{"compound": "NbPd", "space_group": "P4/nmm", "method": "LDA", "mean atomic volume [Å³/atom]": 15.8}
{"compound": "tetragonal HgZnTe₂", "space_group": "I4̄2d", "method": "PBEsol", "enthalpy of formation [eV atom⁻¹]": -0.27}
{"compound": "orthorhombic Sc₂Se₂S", "space_group": "Immm", "method": "r²SCAN", "lattice constant a [Å]": 3.732, "b-axis lattice constant [Å]": 5.397, "unit-cell edge length c [Å]": 11.52, "ρ_calc [g/cc]": 4.007, "average nearest-neighbor distance ⟨d_NN⟩ [Å]": 2.629, "S–neighbour distance averaged over the 4 closest atoms [Å]": 2.599}
{"compound": "Mg2AgZnHg2", "space_group": "C2/m", "method": "r²SCAN", "remark": "doubtful: the cell and its end members may not have kept one structure", "E_mix (ref. Mg₂AgZn₃ and Mg₂AgHg₃, both R3̄m) [meV/atom]": -8.750}
{"compound": "C49 TiSi2", "space_group": "Cmcm", "system": "+1.5% uniaxial strain along [001]", "method": "r²SCAN", "mean atomic volume [Å³/atom]": 14.3, "expt.": "unstrained TiSi2 (Fddd): volume 14.14 Å³/atom (diffraction)"}
{"compound": "alpha-diplatinum silicide", "system": "(100) in-plane biaxial strain of -2.4%", "method": "HSE12", "remark": "without LO-TO splitting", "highest Γ-point phonon frequency [1/cm]": 366}
{"compound": "orthorhombic CoNi₃Cu₂Sn₂", "space_group": "Fmmm", "system": "1.5 GPa", "method": "WC", "mean atomic volume [Å³/atom]": 12.7}
{"compound": "rhombohedral Li₄SSe", "space_group": "R3̄m", "method": "BLYP+D3", "calculated minimum vertical band gap [eV]": 3.948}
{"compound": "triclinic Si₅Ge₃", "space_group": "P1", "method": "PET-OMat-S (machine-learned potential)", "maximum phonon frequency at Γ (simulation cell) [1/cm]": 423.9, "ΔH_mix from the Ia3̄ end members Si and Ge [meV/atom]": 27.43}
{"compound": "monoclinic RaSnCl₅F", "space_group": "Cm", "method": "MVS", "remark": "doubtful", "directionally averaged hole effective mass (harmonic mean) [m0]": 1.985}
{"compound": "Ba2CuAuO4", "space_group": "P4/mmm", "system": "-1% biaxial strain in the (100) plane", "method": "HSE06", "lowest zone-center optical phonon frequency (negative if imaginary) [1/cm]": 69.65}
{"compound": "Bi2ScAlO6", "space_group": "R-3", "method": "r²SCAN+rVV10", "enthalpy of formation [eV atom⁻¹]": -2.46}
{"compound": "rhombohedral CaB₂HfO₆", "space_group": "R3̄c", "method": "PBEsol", "directionally averaged hole effective mass (harmonic mean) [m0]": 2.019, "G_Hill [GPa]": 47.04, "modulus of elasticity (Hill average) [GPa]": 124.8, "elastic constant C11 [GPa]": 242.8, "elastic constant C12 [GPa]": 82.69}
{"compound": "gamma-CuI", "space_group": "F-43m", "method": "PET-OMAD-S (machine-learned potential)", "G_Hill [GPa]": 15.21, "modulus of elasticity (Hill average) [GPa]": 41.33, "elastic constant C11 [GPa]": 60.06, "elastic constant C12 [GPa]": 43.18, "elastic constant C44 [GPa]": 22.54, "Hill-averaged Poisson ratio": 0.359, "expt.": "C11 45.1 GPa (sphalerite), C12 30.7 GPa (sphalerite), C44 18.2 GPa (sphalerite)"}
{"compound": "monoclinic MgSiP₂O₈", "space_group": "C2/m", "method": "HSE06", "calculated energy gap [eV]": 6.92}
{"compound": "Mg2Cd2S3Se", "space_group": "Cm", "method": "optB88-vdW", "directionally averaged hole effective mass (harmonic mean) [m0]": 0.556}